Calculated properties

- Ga5AlAs6 [R3], neutral Al-on-As antisite (site 3 of 4), 48-atom cell: r2SCAN (remark: doubtful: the moment doesn't fit the electron count, so bands are partly filled on this k-mesh) net spin moment of the cell 1.499 μB, largest spin moment on one atom 0.130 μB
- tetragonal ordered RbCl0.5I0.5 (110) [P4/mmm, tetragonal], 5.8 Å film: revPBE+D3(BJ) electron affinity 0.62 eV
- triclinic B2Li2Na2O5 [P1, triclinic]: MACE-MPA-0 (machine-learned potential) volume 10.7 Å³/atom; vs measured: B2Li2Na2O5 (Cmcm): volume = 10.07 Å³/atom (296 K, diffraction)
- monoclinic CaFeO6Si2 [C2/c, monoclinic]: HSEsol (remark: doubtful) calculated widest gap near the Fermi level 3.281 eV
- monoclinic Ti-Nb-Al compound TiNb2Al9 [C2/m, monoclinic]: r2SCAN+rVV10 density of states within about 0.4 eV of the Fermi level 0.257 states/eV per atom
- cubic cesium rubidium tin chloride CsRbSnCl6 [F-43m, cubic]: PW91 (remark: doubtful: it includes the strain energy of another functional's geometry) energy of mixing from Rb2SnCl6 and Cs2SnCl6 in the Fm-3m structure -4.107 meV/atom
- trigonal Cd2HgSeTe2 (11-20) [P3m1, trigonal], 6.7 Å film: PBE (remark: doubtful: it includes the strain energy of another functional's geometry) surface energy 0.18 J/m2
- monoclinic sodium scandium silver oxide NaSc2AgO4 (010) [C2/m, monoclinic], 4.8 Å film: PBEsol surface energy 1.42 J/m2
- tetragonal ordered Mg0.75Cd0.25O [P4/mmm, tetragonal], iron on the magnesium site (FeMg) (site 2 of 2), under -2% of biaxial strain in the (001) plane, 1 in 12: PBEsol lattice constant a 4.308 Å, lattice constant c 4.480 Å, mean distance from the doped site to its 6 nearest neighbours 2.210 Å, change in volume per atom 0.235 %
- 1T-tantalum diselenide, indium on the tantalum site (InTa), under -3% of biaxial strain in the (0001) plane, 1 in 9: PBE+D3(BJ) lattice constant a 3.337 Å, lattice constant c 6.277 Å, mean distance from the doped site to its 6 nearest neighbours 2.651 Å, change in volume per atom 0.374 %
- zinc-blende InSb [F-43m], (110) surface, 4.7 Å film: PBE surface energy 0.29 J/m2
- tetragonal ordered Al0.5In0.5N (110) [P4/mmm, tetragonal], 8.8 Å film: revTPSS (remark: doubtful: it includes the strain energy of another functional's geometry) surface energy 0.68 J/m2